compound; symmetry; case; method; remark; result; experiment
NpTe; Fm-3m; -; r2SCAN; -; "density of states within about 0.2 eV of the Fermi level 2.476 states/eV per atom; mean Fermi velocity 1.080 10⁵ m/s; spin polarisation near the Fermi level 85.61 %; largest spin moment on one atom 4.091 μB"; -
C14H8O2; P21/c; -; LDA; doubtful; electron effective mass 2.62 electron masses; -
Ga4Pd3Sr2Zn; P-4m2; -; PBEsol; -; "elastic constant C33 104.4 GPa; elastic constant C44 24.70 GPa; Poisson's ratio (Hill average) 0.389; longitudinal speed of sound in a polycrystal 3.914 km/s; transverse speed of sound in a polycrystal 1.670 km/s; elastic Debye temperature 208.5 K"; -
Ge3S3Sn2Te2; Cm; -; AM05; -; calculated smallest direct gap 0.299 eV; -
γ-manganese selenide; -; -; mTASK; not the ground state; electron effective mass 0.16 electron masses; -
Hf3O2Te2Zr; P3m1; -; MS-B86bl; -; volume 17.4 Å³ per atom; -
FO3Pb2Sc; P4/nmm; -; HSE06; -; calculated band gap 3.12 eV; -
BiO8SbSc2; Cmmm; -; AM05; doubtful: it includes the strain energy of another functional's geometry; formation energy -2.11 eV per atom; -
orthorhombic AgCNS; -; under uniaxial strain of -1% in the [001] direction; AM05; -; calculated smallest direct gap 2.619 eV; -
MnFe8Pt; Cmmm; -; HLE17; -; "density of states within about 0.2 eV of the Fermi level 0.682 states/eV per atom; spin polarisation near the Fermi level -72.53 %; largest spin moment on one atom 3.796 μB"; -
4H-silicon carbide; P63mc; -; r2SCAN; -; "elastic constant C33 578.2 GPa; elastic constant C44 173.0 GPa; Poisson's ratio (Hill average) 0.155; Vickers hardness (empirical estimate) 30.76 GPa; longitudinal speed of sound in a polycrystal 12.44 km/s; transverse speed of sound in a polycrystal 7.947 km/s"; "C33 = 547 GPa (4H, single crystal, Brillouin scattering), C44 = 169 GPa (hexagonal (4H, 6H), single crystal, one value given for both 4H and 6H), Poisson's ratio = 0.14 (4H), Knoop hardness = 24.26 GPa (4-layer polytype, ceramic, 300 g load, mixed 4H/6H, powder with 0.6 wt% O), longitudinal speed of sound = 13.5 km/s (4H); SiC (phase not stated): transverse speed of sound = 7700 m/s (ceramic, hot-pressed)"
Sn7S5Se2; C2/m; -; PBEsol; -; "shear modulus (Hill average) 31.34 GPa; Young's modulus (Hill average) 79.89 GPa; Poisson's ratio (Hill average) 0.275; longitudinal speed of sound in a polycrystal 4.250 km/s; transverse speed of sound in a polycrystal 2.369 km/s; elastic Debye temperature 270.7 K"; -
Au2Hg2Y2Zn; P-1; -; r2SCAN; -; volume 21.6 Å³ per atom; -
Mg12Zn2In3Ga; P-6; +1% biaxial strain in the (10-10) plane; HSE06; -; calculated band gap 0.00 eV; -
AuNi2Sn4; R-3m; pressure: 2.5 GPa; MS-PBEl; -; density of states within about 0.2 eV of the Fermi level 0.341 states/eV per atom; -
RuO4 (ruthenium tetroxide); C2/c; under uniaxial strain of -1.5% in the [100] direction; r2SCAN+D3(BJ); -; "onset of strong absorption (10 per μm) 2.788 eV; reflectance at 589 nm 23.46 %; refractive index at 589 nm 2.878; extinction coefficient at 589 nm 0.000; refractive index at 193 nm 1.754; extinction coefficient at 193 nm 1.487"; -
GaLi2Rh; F-43m; ε_biax = -2.4% in the (001) plane; PBEsol+DMFT; -; calculated band gap 0.00 eV; -
TiV2SSe5; P3m1; -; LDA; -; magnetic moment 0.15 μB per atom; -
CrPt6In; P4/mmm; -; MACE-MPA-0 (machine-learned potential); -; bulk modulus 211 GPa; -
AgBa2LiP2; P-6m2; -; r2SCAN; -; formation energy -0.98 eV per atom; -
Fe2P4RhRu; Pm; -; r2SCAN; -; volume 12.4 Å³ per atom; -
Li9Zn2; C2/m; -; vdW-DF-cx; doubtful: it includes the strain energy of another functional's geometry; formation energy -0.04 eV per atom; -
CGe4Sn; Cm; under uniaxial strain of -1.5% in the [001] direction; r2SCAN; -; "lattice constant a 12.83 Å; lattice constant b 3.841 Å; lattice constant c 5.411 Å; density 5.761 g/cm³; mean distance to the nearest neighbour 2.204 Å; shortest distance from C to its first shell of neighbours 1.988 Å"; -
H3PO4 (phosphoric acid); Cm; pressure: 2 GPa; r2SCAN+D3(BJ); -; volume 8.1 Å³ per atom; H3PO4 (P212121) at ambient pressure: volume = 8.41 Å³/atom (295 K, diffraction)